Compound & Symmetry & experiment & Functional & Energy of formation [eV per atom] \\
\hline
monoclinic Na$_3$AlF$_6$ & P2$_1$/c & formation enthalpy = -3301.2 kJ/mol & LAK & -3.49 \\
ScMn$_2$ Laves phase & - & - & HSE06 & -0.01 \\
Ti2Ga & P63/mmc & formation enthalpy = -117 kJ/mol (powder, 298 K, direct synthesis calorimetry) & LDA & -0.45 \\
beta-AgI & P63mc & formation enthalpy = -14.91 kcal/mol, or -0.3233 eV/atom (iodargyrite, 298 K) & HSEsol & -0.36 \\
rock-salt DyAs & - & formation enthalpy = -78.1 kcal/mol (NaCl structure) & SCAN & -1.72 \\
infinite-layer LaNiO$_2$ & - & - & B3LYP & -2.56 \\
monoclinic NaV$_2$O$_4$ & C2/c & - & vdW-DF3-opt2 & -2.42 \\
orthorhombic SnS & Pnma & formation enthalpy = -100 kJ/mol & LAK & -0.50 \\
orthorhombic Pd$_2$Al & Pnma & - & r2SCAN+D3 & -0.84 \\
orthorhombic In$_4$Se$_3$ & Pnnm & - & vdW-DF2 & -0.49 \\
tetragonal TbB$_4$ & P4/mbm & - & PBEsol & -0.63 \\
CsTa3O6(SeO3)2 & P-3m1 & - & BEEF-vdW & -2.15 \\
PbBiO2Cl & Cmcm & - & HSEsol & -1.29 \\
Nb5Ge3 & I4/mcm & - & HSEsol & -0.65 \\
CsGdCdSe3 & Cmcm & - & PBE0 & -1.55 \\
rhombohedral SnP$_2$S$_6$ & R3 & - & rVV10 & -0.29 \\
orthorhombic Tl$_2$Cu$_2$SnS$_4$ & Ibam & - & rVV10 & -0.35 \\
BiMnO3 & C2/c & - & BLYP & -1.44 \\
orthorhombic Ba$_3$Er$_2$P$_4$S$_{16}$ & Pbcn & - & RPBE & -1.13 \\
rhombohedral Na$_2$SrGeS$_4$ & R3c & - & BEEF-vdW & -1.25 \\
defect chalcopyrite ZnGa2Se4 & I-4 & - & PBE+D3 & -0.62 \\
chalcopyrite AgAlS$_2$ & - & - & MS2 & -0.81 \\
FeB-type LaSi & Pnma & formation enthalpy = -130 kJ/mol (298 K) & PET-OMATPES (a learned potential that was trained on r2SCAN), at its own relaxed structure and not DFT's & -0.81 \\
rutile MgF$_2$ & - & formation enthalpy = -263.5 kcal/mol (single crystal, 298 K) & MS2 & -3.54 \\